First-principles data

When K₂TlInSb₂ [Cm, monoclinic] is calculated with mBEEF, the mean atomic volume is 37.5 A^3/atom.

When γ′-Ni3Al [Pm-3m] is calculated with OFR2, the DOS near EF (about ±0.2 eV) is 0.710 states/eV per atom, the average vF is 2.732 10⁵ m/s, the spin polarisation of the electronic states near the Fermi level is -55.81 % and the max. atomic spin moment ms is 0.283 μ_B. In the lab, it shows an ordered moment of 0.075 μB (cubic Cu3Au type (L1_2), for Ni, magnetisation).

We ran r²SCAN-L on WTiSn₂Te₈ [C2/m, monoclinic] (remark: doubtful: it includes the strain energy of another functional's geometry) and found that its formation energy from the elements is -0.23 eV per atom.

We ran GGA-PBEsol on MnInAsSe [R3m] (remark: not the ground state) and found that its total magnetic moment per atom is 1.25 μB/atom.

We ran SevenNet-0 (machine-learned potential) on GeSi₇C₂ [Imm2, orthorhombic] (at 1.5 GPa) and found that its mean atomic volume is 15.4 A^3/atom.

We ran r²SCAN on Mn₂Al [I4/mmm, tetragonal] (biaxially strained by -0.5% in the (110) plane) and found that its mean atomic volume is 11.2 A^3/atom.

We ran rVV10 on C10H8BrN3O2 [P21/m] (-1% biaxial strain in the (001) plane) and found that its mean atomic volume is 10.4 A^3/atom. When unstrained C10H8BrN3O2 (P21/m) is measured, the volume is 11.25 Å³/atom (295 K, diffraction).

When Ga₂Al₄AsP₅ [P3m1, trigonal] is calculated with r²SCAN, the transverse wave speed cT in a polycrystalline solid is 4.052 km/s and the elastic Debye temperature θD is 487.1 K.

We ran LDA on Y2S2Se [Immm] (remark: doubtful) and found that its hole effective mass (harmonic mean over directions) is 0.606 m0.

We ran GW (G0W0 from r²SCAN) on orthorhombic plumbous bromide and found that its calculated smallest direct gap is 4.412 eV. In the lab, it shows a band gap of 4.1 eV (8 K, two-photon excitation spectroscopy).

We ran r²SCAN on rhombohedral tetraaluminium tricarbide [R-3m, rhombohedral] and found that its CBM effective mass is 0.35 m0.

We ran mTASK on LiNbO₂ (lithium niobite) [P6₃/mmc, hexagonal] (uniaxial strain ε = -3% along [1-100]) and found that its CBM effective mass is 1.24 m0.

We ran r²SCAN+SOC on KRuO₃ [Pm-3m, cubic] and found that its calculated Eg is 0.00 eV.

When CH₄ (methane) [I-43m, cubic] (at 0.5 GPa) is calculated with TASK, the CBM effective mass is 0.65 m0.

We ran PET-OMat-S (machine-learned potential) on Cs₂MgZnP₂ [P-4m2, tetragonal] and found that its C44 is 9.98 GPa, its VRH Poisson's ratio is 0.201, its isotropic aggregate VP is 3.156 km/s, its transverse wave speed cT in a polycrystalline solid is 1.931 km/s and its elastic Debye temperature θD is 204.1 K.

When WMn₂GaB₄ [Pmmm, orthorhombic] is calculated with r²SCAN, the calculated Eg is 0.00 eV.